Task: estimate the MACE-MPA-0 (machine-learned potential) result for GeBi2Te4 (space group I-4m2, no. 119) (under an applied pressure of 2 GPa).
Answer: volume per atom 32.4 Å^3/atom
Measurements on GeBi2Te4 (R-3m) at ambient pressure find a volume of 29.61 Å³/atom (diffraction).

Q: What does LDA give for Cu6FeGeS8 (space group F-43m) (at 5 GPa) (remark: doubtful)?
A: The maximum site-projected spin moment is 1.693 μB.

Q: What does PBE give for MgSc2C2 (space group P-6m2, no. 187) (+1% biaxial strain parallel to (0001)) (remark: doubtful: the gap is so narrow that the bands may be crossed or inverted)?
A: The calculated minimum direct band gap is 0.192 eV.

Task: estimate the LDA result for PdCrO2 (space group C2/m, no. 12) (-3% [010] uniaxial strain).
Answer: total magnetic moment per atom 0.00 μB/atom

Q: What does LDA give for CuIn2O4 (space group Fd-3m)?
A: The total magnetic moment per atom is 0.14 μB/atom.

Q: What does SevenNet-l3i5 (machine-learned potential) give for LiPb2LaTi4O12 (space group I4/mmm, no. 139) (remark: without LO-TO splitting)?
A: The top zone-centre optical mode is 817 cm^-1.

Task: estimate the TPSS result for 2H-gold.
Answer: calculated band gap 0.00 eV
Experimentally, Au (phase not stated) has a band gap of 0 eV (a metal, no gap).

Task: estimate the r²SCAN result for Y2AlBN4 (space group Cm, no. 8) (under an applied pressure of 10 GPa) (remark: doubtful).
Answer: hole effective mass (harmonic mean over directions) 1.920 mₑ

Q: What does LAK give for MoMnAl (space group I4mm)?
A: The volume per atom is 13.8 Å^3/atom.

Q: What does PBE+D3(BJ) give for NaAsNF (space group R3m, no. 160)?
A: The ΔH_f is -0.96 eV/atom.

Task: estimate the SCAN result for Hf8C5 (space group R-3m, no. 166).
Answer: ΔH_f -0.89 eV/atom

Q: What does Tersoff (force field) give for ordered Si0.5Ge0.5 (space group Cm, no. 8) (under uniaxial strain of +2.4% in the [010] direction, other dimensions fixed)?
A: The E_strained − E_unstrained is 6.358 meV/atom and the uniaxial stress σ (positive in tension) is 3.925 GPa.